YMg₂In₃ intermetallic (Pmmm) was studied in DFT (PBEsol), where its bulk elastic modulus equals 53 GPa.

Within r2SCAN meta-GGA, SiP₄O₁₂ (Pbcn) is found to have a bulk elastic modulus of 29 GPa.

Li₂Cu₇Ga₃ intermetallic (I4/mmm) was studied in r2SCAN meta-GGA, where its bulk elastic modulus equals 114 GPa.

Within r2SCAN+rVV10, scheelite thorium germanate is found to have a bulk elastic modulus of 194 GPa. In the lab, it shows a bulk modulus of 186 GPa (powder, synchrotron XRD in diamond-anvil cell).

Within r2SCAN meta-GGA, MoCr₅ intermetallic (Cmmm) is found to have a bulk elastic modulus of 127 GPa.

YAuIn₂ intermetallic (I4/mmm) was studied in r2SCAN meta-GGA, where its bulk elastic modulus equals 73 GPa.

Within r2SCAN meta-GGA, titanium vanadium carbide (TiVC₂) (C2/m) is found to have a bulk elastic modulus of 291 GPa.

BaNb2O6 (Pbam) was studied in r2SCAN meta-GGA, where its bulk elastic modulus equals 121 GPa.

Within r2SCAN meta-GGA, La3AuO (Pnma) is found to have a bulk elastic modulus of 69 GPa.

Th₃Ni₃Sn₄ intermetallic (I4̄3d) was studied in r2SCAN meta-GGA, where its bulk elastic modulus equals 101 GPa.

cesium sulfide (CsS₃) (P1̄) was studied in r2SCAN meta-GGA, where its bulk elastic modulus equals 12 GPa.

CoSc7Cl12 (R-3) was studied in r2SCAN+rVV10, where its bulk elastic modulus equals 31 GPa.

Zr5Sn4 (P63/mcm) was studied in r2SCAN+rVV10, where its bulk elastic modulus equals 114 GPa.

hafnium lead nitride (Hf₃PbN) (Cmcm) was studied in r2SCAN meta-GGA, where its bulk elastic modulus equals 121 GPa.

cadmium gallium tin arsenide (CdGa₂SnAs₄) (I4̄2m) was studied in r2SCAN+rVV10, where its bulk elastic modulus equals 65 GPa.

Zr₃CBi (Cmcm) was studied in DFT (PBEsol), where its bulk elastic modulus equals 129 GPa.